{"compound": "BiIn2GaO6", "space_group": "R3", "method": "GGA-PBE", "theoretical E_g (direct) [eV]": 2.393}
{"compound": "NbWMo2Se8", "space_group": "Imm2", "system": "-1.5% biaxial strain in the (010) plane", "method": "PBE+D3(BJ)", "E(ε) − E(0) [meV/atom]": 6.623, "half-trace of the in-plane stress tensor (compression negative) [GPa]": -3.482}
{"compound": "Cl5 K4 Na1", "space_group": "No. 12", "method": "SevenNet-l3i5+D3(BJ) (machine-learned potential)", "V/N [Å^3/atom]": 28.7}
{"compound": "NbMn2", "space_group": "P63/mmc", "method": "DFT-LDA", "formation energy [eV atom⁻¹]": -0.19, "experimental value": "formation enthalpy = -45.04 kJ/mol (C14 Laves, MgZn2-type, 298 K, drop isoperibolic calorimetry in Ni bath)"}
{"compound": "portlandite (CaH2O2)", "method": "PBEsol+D3(BJ)", "electron effective mass [mₑ]": 0.47}
{"compound": "Co1 Fe2 Ni3 Pd2", "space_group": "No. 12", "system": "+1.6% biaxial strain parallel to (010)", "method": "GGA-PBEsol", "DOS near E_F (about ±0.2 eV) [states/eV per atom]": 0.747, "DOS spin polarization near E_F [%]": -62.66, "highest spin moment of any atom [μB]": 2.974, "E(ε) − E(0) [meV/atom]": 7.589}
{"compound": "Al6 Au1 Cu1 Hf4", "space_group": "No. 12", "system": "+1% biaxial strain parallel to (001)", "method": "GGA-PBEsol", "longest center-to-vertex distance in the Al coordination polyhedron [Å]": 3.121, "strain along the (001) plane normal [%]": -0.562}
{"compound": "In4YSc3N8", "space_group": "P3m1", "system": "-3% biaxial strain in the (11-20) plane", "method": "HSE06 hybrid DFT", "theoretical E_g (direct) [eV]": 1.736}